Ta6V2CrCo3 (space group No. 71) | PBEsol | magnetic moment per atom 0.13 μB/atom
Sr (space group No. 225) | LDA | atomic volume 48.7 Å^3/atom [experiment: volume 56.32 Å³/atom (diffraction)]
LaScNi2Sn2 (space group No. 164) | r2SCAN | DOS near EF (about ±0.2 eV) 0.428 states/eV per atom
TaNb2Sb3 (space group No. 44), at 1.5 GPa | HSEsol | calculated band-gap energy 0.00 eV
stannite-type Cu2CdGeTe4 | HSE06 | calculated band-gap energy 0.68 eV
Pb5SnTe6 (space group P-3m1) | HSE06 | formation energy per atom -0.43 eV per atom
CdGaAsS (space group No. 160) | LDA | atomic volume 23.0 Å^3/atom
In6GaNAs6 (space group No. 160) | PBEsol | calculated band-gap energy 0.00 eV
MgHgZn3S5 (space group No. 160) | PBEsol (remark: doubtful: two programs disagree under PBEsol) | c-axis phonon thermal conductivity κph at T = 300 K 1.126 W/(m·K)
WPt3 (space group Pm-3m) | HSE06 | formation energy per atom -0.02 eV per atom
In3Se2 (space group No. 12) | HISS | calculated band-gap energy 0.00 eV
CaSiF6 (space group No. 225) | r2SCAN | formation energy per atom -3.77 eV per atom [experiment: CaSiF6 (tetragonal): formation enthalpy -2824 kJ/mol (298.15 K)]
BaZnAl3 (space group No. 107) | HSE06 | C33 92.40 GPa | C44 54.32 GPa | polycrystalline Poisson's ratio ν (Hill average) 0.183 | vL (polycrystal) 5.178 km s⁻¹ | polycrystalline transverse sound velocity 3.226 km s⁻¹ | Debye temperature from elastic constants 373.2 K
YPdZnGe2 (space group No. 119) | HSE06 | atomic volume 18.0 Å^3/atom
Mn2InGe (space group No. 107) | r2SCAN | ρ_calc 6.885 g/cc | average nearest-neighbour interatomic distance 2.651 Å | a 3.075 Å | unit cell dimension c 15.16 Å | In-site bond length averaged over the 10 nearest neighbours 2.989 Å
Ta2MnFeRu4 (space group I4/mmm) | r2SCAN | incompressibility 243 GPa
ScPbO2Cl (space group No. 107) | PBEsol | formation energy per atom -2.22 eV per atom
rutile SnO2 (space group No. 136), -3% equibiaxial strain in (110), other strain components zero | mBEEF | E_strain 50.13 meV atom⁻¹ | average in-plane stress (tensile positive) -21.73 GPa
SrPd3Au2 (space group No. 191) | r2SCAN | formation energy per atom -0.53 eV per atom
TiMo2S5Se (space group No. 156) | LDA | DOS near EF (about ±0.2 eV) 0.209 states/eV per atom
Li2Sn2BrCl5 (space group No. 1) | PBEsol | calculated band-gap energy 3.23 eV
Sb4Te4I3Cl (space group No. 8) | PET-OMat-S+D3(BJ) (machine-learned potential) | incompressibility 21 GPa
Mg2STe (space group No. 160) | HSE06 | calculated band-gap energy 2.33 eV
ScAl5N6 (space group No. 157) | PBEsol | C33 276.8 GPa | C44 102.1 GPa | polycrystalline Poisson's ratio ν (Hill average) 0.283 | vL (polycrystal) 9.796 km s⁻¹ | polycrystalline transverse sound velocity 5.385 km s⁻¹ | Debye temperature from elastic constants 803.5 K